Calculated properties

Calculations on Al3 As3 In1 P1 [Pmm2] with vdW-DF-C09 yield a calculated widest gap near the Fermi level of 1.265 eV and a calculated gap between filled and empty levels of 1.265 eV.
Calculations on Te-site Sb (Sb_{Te}) (site 2 of 2) in Ge6 S1 Se3 Te2 [P1] (1 in 8) with HSE yield a calculated widest gap near the Fermi level of 0.489 eV and a calculated gap between filled and empty levels of 0.000 eV.
Calculations on Mg1 Pb2 S4 Sn1 [P1̄] with HSE yield a calculated widest gap near the Fermi level of 0.869 eV and a calculated gap between filled and empty levels of 0.869 eV.
Calculations on Ca1 Cs1 P1 [P4/nmm] with AM05 yield a calculated widest gap near the Fermi level of 1.765 eV and a calculated gap between filled and empty levels of 1.765 eV.
Calculations on Ge-site C (C_{Ge}) in Ge3 N8 Si3 [P6̄] (1 in 6) with HSE yield a calculated widest gap near the Fermi level of 4.053 eV and a calculated gap between filled and empty levels of 4.053 eV.
With GAM, we obtain for Se-site Br (Br_{Se}) in Cd1 Mg1 Se2 [P4̄m2] (1 in 16) a calculated widest gap near the Fermi level of 1.318 eV and a calculated gap between filled and empty levels of 0.000 eV.
With PBEsol+U, we obtain for Cu substituting for Mg in MgAl2O4 spinel [Fd-3m] (12.5% Cu) (remark: doubtful: the run may have ended in a false, metastable or unconverged electronic or spin state) a calculated widest gap near the Fermi level of 4.067 eV and a calculated gap between filled and empty levels of 0.000 eV.
With HSE, we obtain for Zn-site Hg (Hg_{Zn}) in ZrCuSiAs-type LaZnAsO [P4/nmm] (1 in 8) a calculated widest gap near the Fermi level of 1.236 eV and a calculated gap between filled and empty levels of 1.236 eV. Experimentally, undoped LaZnAsO (tetragonal ZrCuSiAs-type, P4/nmm) has a band gap of 1.5 eV (quoted from earlier work).
With HSE, we obtain for a neutral O vacancy (next to 1 Ta) in FeTa2O6 [C2/m] (36-atom cell) (remark: doubtful) a calculated widest gap near the Fermi level of 1.092 eV.
With DD-RSH-CAM, we obtain for titanite-type CaGe2O5 [C2/c] a calculated widest gap near the Fermi level of 6.492 eV and a calculated gap between filled and empty levels of 6.492 eV.
Calculations on Si-site Zn (Zn_{Si}) in zinc-blende SiGe [F4̄3m] (1 in 27) with GGA-PBEsol (remark: doubtful: the moment doesn't fit the electron count, so bands are partly filled on this k-mesh) yield a calculated widest gap near the Fermi level of 0.226 eV and a calculated gap between filled and empty levels of 0.000 eV. When Si0.5Ge0.5 (alloy, amorphous) is measured, the optical gap is 1.43 eV (film, hydrogenated a-Si,Ge:H, about 50 at.% Ge, magnetron sputtered, Tauc plot).
Calculations on a neutral missing Cl atom (Va_{Cl}) in Cl6 Ge1 Tl1 V1 [P312] (27-atom cell) with LC-ωPBE (remark: doubtful) yield a calculated widest gap near the Fermi level of 5.832 eV.